First-principles data

## rutile magnesium difluoride in P4₂/mnm, +0.8% uniaxial strain along [110]
DFT (PBE) results
harmonic average of the effective mass of holes over crystal directions: 3.094 m_e
ΔE vs. the undeformed cell: 0.235 meV per atom
uniaxial stress (+ tensile, − compressive): 1.375 GPa

## calcium bismuth tin oxide (CaBi₂SnO₆) in R3̄
HSE06 hybrid DFT results
theoretical energy gap: 4.0 eV

## copper chromium disulfide in R3m, +3% biaxial strain in the (0001) plane
r2SCAN meta-GGA results
V/N: 17 Å^3/atom
lab value: unstrained CuCrS2 (R3m): volume = 16.20 Å³/atom (4 K, diffraction)

## platinum silicide (Pt₂Si₃) in P6₃/mmc, -1.5% biaxial strain in the (0001) plane
MACE-MPA-0 (machine-learned potential) results
V/N: 16 Å^3/atom

## Cs2PbSnI6 in Pmc21, -0.75% biaxial strain in the (001) plane
HSE06@PBE results
theoretical min. direct gap: 2.771 eV
lab value: Cs2PbSnI6 (alloy, Pnma): band gap = 1.35 eV (film, optical absorption onset)

## Rb2ClI in R-3m
MACE-MPA-0 (machine-learned potential) results
lowest Γ-point phonon frequency excluding acoustic modes (imaginary reported as negative): 58.11 1/cm

## gallium monophosphide
PET-MAD-S 1.6 (machine-learned potential) results
heat of formation: -0.5 eV per atom
lab value: formation enthalpy = -100.4 kJ/mol (zincblende, 298.15 K)

## hexagonal molybdenum monophosphide, +1.2% biaxial strain in the (0001) plane
PET-OMat-S (machine-learned potential) results
V/N: 15 Å^3/atom
lab value: unstrained MoP (P-6m2): volume = 14.35 Å³/atom (diffraction)

## indium aluminum arsenide (InAl₂As₃) in P3m1
r2SCAN meta-GGA results
θ_D from elastic constants: 336.0 K

## cobalt nickel silicide (Co₄NiSi₁₀) in I4/mmm, -3% biaxial strain in the (110) plane
PET-OMat-S (machine-learned potential) results
V/N: 13 Å^3/atom

## HfTaNi₆ intermetallic in P6̄m2, +2% biaxial strain in the (11-20) plane
DFT (PBEsol) results
strain perpendicular to the (112̄0) plane: -1.408 %

## potassium tantalum niobium oxide (K₆TaNbO₁₆) in C2
DFT-LDA results
remark: doubtful
effective mass of electrons: 3.03 m_e